First-principles data

* PdSi3P4 (space group I-42m, No. 121), Ge_{Si} center (site 2 of 2), substituted fraction x = 1/12: MS2 (remark: doubtful: it includes the strain energy of another functional's geometry) substitution energy E_sub 0.37 eV
* KMgSbCl6 (11-20) (space group P312, No. 149), film thickness 10.0 Å: HSE computed smallest direct gap 4.248 eV
* ZrPtSe2Te2 (space group Cm, No. 8): rev-vdW-DF2 N(E) within ~0.2 eV of E_F 0.264 states/eV per atom
* Sc4InAl, thin (11-20)-oriented layer, ca. 7 Å thick, outermost aluminum exchanged for gallium: r²SCAN N(E) within ~0.2 eV of E_F 1.199 states/eV per atom
* ZrO2, thin (110)-oriented layer, ca. 7 Å thick, outermost oxygen exchanged for selenium: HSE12s computed E_gap 0.24 eV
* Hg4SSe2Te (space group Pmm2, No. 25), Ag_{Hg} center (next to 2 Se and 2 Te), substituted fraction x = 1/16: DFT-LDA computed energy gap between occupied and unoccupied states 0.000 eV
* ScGe2 (001) (space group Cmcm, No. 63), film thickness 7.6 Å: HSE electron work function 4.17 eV
* Ba3PtAs4 (space group Immm, No. 71), neutral v_{Ba} center (8-fold site), vs. pure elements, 40 atoms/cell: GGA-PBEsol (remark: doubtful: it relaxed to a cell whose proportions differ from the given one's by over 8%) defect formation enthalpy ΔH_f 3.46 eV
* CaPdBN (100) (space group P4/nmm, No. 129), film thickness 5.6 Å: r2SCAN+SOC (remark: doubtful: it includes the strain energy of another functional's geometry) surface energy γ 1.40 J m⁻²
* InGaAsSb (010) (space group Cm, No. 8), film thickness 6.5 Å: sX-LDA E_vac − E_CBM 4.72 eV
* Sc2CuGa2 (space group P4/mbm): r²SCAN N(E) within ~0.4 eV of E_F 0.591 states/eV per atom
* Hf2PtAl2 (space group P4/mbm, No. 127): optB88-vdW N(E) within ~0.4 eV of E_F 0.411 states/eV per atom
* SnPtS2Te2 (space group P3m1), As substituting for S (site 1 of 2), 1 in 8: rVV10 substitution energy E_sub 0.84 eV
* Rh2Ni3 (001) (space group Immm, No. 71), film thickness 19.2 Å: WC N(E) within ~0.2 eV of E_F 1.816 states/eV per atom, spin polarisation near the Fermi level -27.70 %, max. atomic spin moment m_s 0.798 Bohr magnetons
* Mg4In2N (space group I41/amd), (110) surface, 7.7 Å film: r²SCAN (remark: doubtful) N(E) within ~0.2 eV of E_F 0.386 states/eV per atom
* MoSTe, W substituting for Mo (8-fold site) in a sheet, 1 in 12: HSE computed largest eigenvalue gap in the neighborhood of the Fermi level 1.648 eV, computed energy gap between occupied and unoccupied states 1.648 eV
* FePd3 (space group I4/mmm), neutral Pd-on-Fe antisite, 32-atom cell: GGA-PBEsol N(E) within ~0.4 eV of E_F 0.961 states/eV per atom, spin polarisation near the Fermi level -28.38 %, cell spin magnetic moment 29.34 Bohr magnetons, max. atomic spin moment m_s 3.312 Bohr magnetons
* SnSiGe2 (space group Pmm2), neutral Ge vacancy (site 3 of 6), 32-atom cell: GGA-PBEsol (remark: doubtful) cell spin magnetic moment 0.301 Bohr magnetons, max. atomic spin moment m_s 0.030 Bohr magnetons
* Ba2BO3Br (space group P-3m1, No. 164), Ge_{B} center, substituted fraction x = 1/6: GW (G₀W₀@r2SCAN) (remark: doubtful) computed largest eigenvalue gap in the neighborhood of the Fermi level 2.695 eV
* Nb4GaC2P (11-20) (space group P-6m2, No. 187), film thickness 4.8 Å: PET-OMAD-S (machine-learned potential) surface energy γ 2.53 J m⁻²
* YbCuBi (space group P63mc), (10-10) surface, 4.0 Å film: GGA-PBEsol electron work function 3.68 eV
* SrCaGaSi (space group Amm2, No. 38), W_{Ca} center, substituted fraction x = 1/7: HSEsol N(E) within ~0.4 eV of E_F 0.364 states/eV per atom
* KO3I (space group P21/m): GGA-PBEsol average volume per atom 18.9 Å³/atom; vs expt.: KO3I (P1): volume 17.76 Å³/atom (diffraction)
* LaPdP (space group P63/mmc, No. 194), Ca_{La} center, substituted fraction x = 1/8: HSE12s (remark: doubtful) N(E) within ~0.4 eV of E_F 0.133 states/eV per atom
* Cu7In6 (10-11) (space group R-3m, No. 166), film thickness 13.3 Å: AM05 N(E) within ~0.2 eV of E_F 0.302 states/eV per atom
* SrNiAgGe (100) (space group P4/nmm, No. 129), film thickness 7.9 Å: GGA-PBEsol electron work function 2.97 eV
* Ga2SnI6 (space group R3, No. 146), Pb_{Sn} center, substituted fraction x = 1/4: rVV10 computed largest eigenvalue gap in the neighborhood of the Fermi level 1.636 eV, computed energy gap between occupied and unoccupied states 1.636 eV
* HfWTi2O8 (space group Cmmm), (010) surface, 10.0 Å film: PBEsol+DMFT largest local d moment surviving at long times in the paramagnet 0.499 Bohr magnetons, maximum instantaneous local moment of a d shell 1.357 Bohr magnetons, QP mass enhancement 1.584
* MgLa2MoO6 (space group R-3, No. 148): r²SCAN N(E) within ~0.4 eV of E_F 0.306 states/eV per atom, spin polarisation near the Fermi level 100 %, max. atomic spin moment m_s 1.207 Bohr magnetons
* PtTe (space group R-3m, No. 166): rev-vdW-DF2 N(E) within ~0.4 eV of E_F 0.456 states/eV per atom
* Cs2HOCl, (010) film, about 9 Å thick (on the ordered crystal's own axes), with K for the outermost Cs: r²SCAN VBM depth below vacuum 5.02 eV
* Rb2Li2Zn2TeS3 (space group C2, No. 5): HSE average distance d_avg from Te to the 4 nearest atoms 2.694 Å, average distance d_avg from S to the 4 nearest atoms 2.415 Å